Computed values

We ran DFT (LDA) on VSc₄Zr₂Te₂ [Amm2, #38] and found that its heat of formation is -0.59 eV atom⁻¹.
When the (110) facet of stishovite (SiO₂) [P4₂/mnm, #136] (film thickness 5.9 Å) is calculated with HSE06@PBE, the CBM depth below vacuum is 3.22 eV. In the lab, SiO2 (amorphous) shows an electron affinity of 0.9 eV (300 K, approximate).
We ran DFT (LDA) on an isolated sheet of SnTaSe₄ [P2/m, #10] (2-layer stack) and found that its WF is 5.62 eV.
We ran DFT (LDA) on alpha-WB [I41/amd] and found that its atomic volume is 10.1 Å³ per atom. In the lab, it shows a volume of 10.27 Å³/atom (diffraction).
We ran hybrid DFT (HSE06) on a (11-20) slab of AlSb (slab thickness of about 11 Å) and found that its CBM depth below vacuum is 3.72 eV.
When a gamma-TaNO(100) slab (film thickness 12.4 Å) is calculated with HSE06@PBE, the ionization potential is 7.69 eV.
We ran DFT-PBE on a Mo₂Nb(0001) slab [P-3m1, #164] (film thickness 8.4 Å) and found that its WF is 3.94 eV.
We ran DFT-PBEsol on Zn4CdHgS6 [Pm] and found that its Cd–neighbour distance averaged over the 4 closest atoms is 2.498 Å and its Zn–neighbour distance averaged over the 4 closest atoms is 2.339 Å.
We ran DFT-PBE on a (001) slab of Ru (slab thickness of about 9 Å) and found that its near-Fermi-level density of states (DOS, window half-width ≈ 0.2 eV) is 1.476 states/eV per atom.
When a P substitutional on S (PS) (site 2 of 3) in SnSSe [P3m1, #156] (1 out of 12) is calculated with PBE+D3(BJ), the lattice parameter a is 3.777 Å, the c is 17.41 Å, the mean dopant-site bond length (CN = 3) is 2.604 Å and the relative change in volume per atom is -1.389 %.
We ran revPBE on an AuPd₂(001) slab [Cmcm, #63] (film thickness 4.0 Å) and found that its near-Fermi-level density of states (DOS, window half-width ≈ 0.2 eV) is 1.254 states/eV per atom.
We ran DFT-PBE on the (010) surface of MgCd2ZnTe4 [Cm] (4.6 Å film) and found that its CBM depth below vacuum is 3.33 eV.
We ran DFT (LDA) on an isolated sheet of ZnTa₂S₄ [P-3m1, #164] (2-layer stack) (remark: doubtful) and found that its near-Fermi-level density of states (DOS, window half-width ≈ 0.2 eV) is 0.127 states/eV per atom.
When Al₂CuNi [P4/mmm, #123] is calculated with DFT-PBEsol, the heat of formation is -0.45 eV atom⁻¹.
We ran DFT (r2SCAN) on O substituting for N (site 1 of 2) in TaNbN [P31m] (1 in 9) and found that its near-Fermi-level density of states (DOS, window half-width ≈ 0.4 eV) is 0.431 states/eV per atom.
When the (10-10) surface of wurtzite GaP [P63mc] (10.0 Å film) is calculated with HSE06@PBE, the calculated electronic band gap is 2.11 eV. In experiments on GaP (P63mc), the band gap is 2.19 eV (nanostructure, film, 10 K, photoluminescence excitation).